How well do first-principles methods describe Cs2KNiF6 (Fm-3m)?

Lattice constant a
- calculated, PBE+U: 9.112 Å
- calculated, r2SCAN: 8.91 Å
- expt.: 8.93 Å (powder)